TASK gives tetragonal AgAlSiS4 (#82) an average electron effective mass of 0.66 m_e.
GFN1-xTB (tight binding) predicts that rhombohedral InGa3Al4As8 (#160) has a V/N of 22.9 Å^3/atom.
PET-MAD-S 1.6 (machine-learned potential) gives β-TaNO (P21/c) (+1% biaxial strain in the (001) plane) a V/N of 10.8 Å^3/atom. When unstrained TaNO (P21/c) is measured, the volume is 10.66 Å³/atom (diffraction).
optPBE-vdW gives monoclinic Sn3Ge3S2Te4 (#8) a V/N of 29.4 Å^3/atom.